Compound	Symmetry	Case	Theory	Remark	Result	experiment
Li2ZrTeO6	R3	-	GGA-PBE	-	volume 11 Å³/atom	volume 10.69 Å³/atom (diffraction)
MoReSe4	P-6m2	-	rVV10	-	spin polarisation near the Fermi level 32.11 %	-
NbMoN2	P-3m1	at 15 GPa	WC	-	density of states within about 0.2 eV of the Fermi level 0.373 states/eV per atom; mean Fermi velocity 6.379 10⁵ m/s	-
BaSe3	P-421m	+2.25% equibiaxial strain in (001)	vdW-DF-cx	without LO-TO splitting	highest zone-center phonon 220 cm-1	-
fluorite-type SiO2	Fm-3m	-	GGA-PBEsol	-	formation energy -1.7 eV/atom	SiO2 (phase not stated): formation enthalpy -3.138 eV/atom (298 K)
NbW3C4	Imm2	ε_biax = +3% in the (100) plane, all other strains zero	GGA-PBE	-	computed band gap 0.0 eV	-
CaAl2	Fd-3m	same cell size and shape as CaIr2	rSCAN	-	density of states within about 0.2 eV of the Fermi level 0.406 states/eV per atom	-
SbVTe4	-	sheet, -1.5% uniaxial strain in its plane, at right angles to a shortest lattice vector	GGA-PBE	doubtful	energy relative to the unstrained cell 1.507 meV/atom	-
HfO2	Pca21	-	GGA-PBE	-	density 10.21 g/cm³; mean distance to the nearest neighbour 2.074 Å; lattice constant a 5.294 Å; lattice constant b 5.069 Å; lattice constant c 5.101 Å; shortest distance from Hf to another atom 2.045 Å	HfO2 (tetragonal, P42/nmc): density 10010 kg/m³
CoCuAl2	R3m	+2% equibiaxial strain in (10-10)	EAM (force field)	-	volume 14 Å³/atom	-
ordered Cd0.5Zn0.5S0.5Se0.5	P3m1	-1.2% equibiaxial strain in (0001)	Stillinger-Weber (force field)	-	volume 23 Å³/atom	-
RuMo2Si6	P-3m1	at a pressure of 6 GPa	r²SCAN	-	lattice constant a 3.612 Å; lattice constant c 11.80 Å; density 5.747 g/cm³; mean distance to the nearest neighbour 2.433 Å; shortest distance from Ru to its first shell of neighbours 2.406 Å; longest distance from Ru to its first shell of neighbours 2.427 Å	-
PtIn2	Fm-3m	-	GGA-PBE	-	lowest optical phonon at the zone centre (negative if imaginary) 126.5 cm⁻¹	-
Pb2SeTe	R-3m	+1% biaxial strain in the (0001) plane	GGA-PBEsol	-	energy relative to the unstrained cell 1.255 meV/atom; mean in-plane stress, positive in tension 0.665 GPa	-
ordered Mg0.25Cd0.75O	P3m1	ε_[0001] = +1%, uniaxial	LDA	-	energy relative to the unstrained cell 0.355 meV/atom; uniaxial stress, positive in tension 0.816 GPa	-
TaMoS3Se	P3m1	-	GGA-PBE	-	density of states within about 0.2 eV of the Fermi level 0.410 states/eV per atom	-
TaW	R-3m	-	r²SCAN	doubtful: it includes the strain energy of another functional's geometry	energy relative to the Cmmm structure 486.4 meV/atom	-
ordered CdSe0.5Te0.5	R3m	+3% equibiaxial strain in (0001)	r2SCAN+D4	-	volume 33 Å³/atom	-
smithsonite (ZnCO3)	R-3c	-	GGA-PBE	-	computed band gap 3.9 eV	-
ZrSnS4	C2/m	-	PBE+D3(BJ)	-	density 4.207 g/cm³; mean distance to the nearest neighbour 2.554 Å; lattice constant a 23.66 Å; lattice constant b 3.638 Å; lattice constant c 6.393 Å; β of the conventional cell 104.0 °	-
Mn3Ge	Pm-3m	-	SCAN	-	density of states within about 0.2 eV of the Fermi level 0.845 states/eV per atom; spin polarisation near the Fermi level -78.33 %; largest spin moment on one atom 2.341 μB	Mn3Ge (P63/mmc): ordered moment 2.5 μB (for Mn, roughly, at 100 K, by neutron diffraction, on a powder)
MnFePd3Ni3	P-4m2	-	WC	doubtful: it includes the strain energy of another functional's geometry	formation energy -0.1 eV/atom	-
Ru3Ni5Ge2Si2	P3m1	+0.8% equibiaxial strain in (0001)	GGA-PBEsol	-	strain normal to the (0001) plane -0.716 %	-
Pd2Au3In2Si3	P2/m	-	GGA-PBEsol	-	lattice constant a 6.287 Å; lattice constant b 2.872 Å; lattice constant c 9.920 Å; density 10.58 g/cm³; mean distance to the nearest neighbour 2.569 Å; β of the conventional cell 101.6 °	-